Calculated properties

Within r2SCAN+U+rVV10, CoSb2O3Br2 [P-1, no. 2] (remark: without LO-TO splitting) is found to have a highest optical phonon frequency at Γ of 674 1/cm.

Within r2SCAN+U, CaAgFeF6 [P42nm] (remark: without LO-TO splitting) is found to have a highest optical phonon frequency at Γ of 550 1/cm.

Within r2SCAN+rVV10, Ca2Sb [I4/mmm] (remark: without LO-TO splitting) is found to have a highest optical phonon frequency at Γ of 230 1/cm.

BaSnF6 [R-3m, no. 166] was studied in r2SCAN (remark: has imaginary modes; without LO-TO splitting), where its highest optical phonon frequency at Γ equals 585 1/cm.

CaV2O5 [Pmmn, no. 59] was studied in r2SCAN+U (remark: without LO-TO splitting), where its highest optical phonon frequency at Γ equals 943 1/cm. Experiment gives it a highest zone-centre phonon of 956 cm⁻¹ (unpolarized infrared reflectivity).

clinoenstatite (MgSiO3) was studied in r2SCAN (remark: without LO-TO splitting), where its highest optical phonon frequency at Γ equals 1151 1/cm. As measured, MgSiO3 (R-3) has a highest zone-centre phonon of 802 cm⁻¹ (powder, 293 K, Raman spectroscopy).

BaSrZnP2 [Cmc2_1, no. 36] was studied in r2SCAN+rVV10 (remark: without LO-TO splitting), where its highest optical phonon frequency at Γ equals 280 1/cm.

Within r2SCAN+rVV10, MgZnSe2 [Pnma, no. 62] (remark: without LO-TO splitting) is found to have a highest optical phonon frequency at Γ of 369 1/cm.

MnAl2Te4 [I-4] was studied in r2SCAN+rVV10 (remark: without LO-TO splitting), where its highest optical phonon frequency at Γ equals 325 1/cm.

Within r2SCAN, CaTiTeO6 [P-31c, no. 163] (remark: without LO-TO splitting) is found to have a highest optical phonon frequency at Γ of 718 1/cm.

Ruddlesden–Popper Li2SrNb2O7 [I4/mmm, no. 139] was studied in r2SCAN (remark: has imaginary modes; without LO-TO splitting), where its highest optical phonon frequency at Γ equals 793 1/cm.

Within r2SCAN, Ba2CuAuO4 [P4/mmm] (remark: without LO-TO splitting) is found to have a highest optical phonon frequency at Γ of 585 1/cm.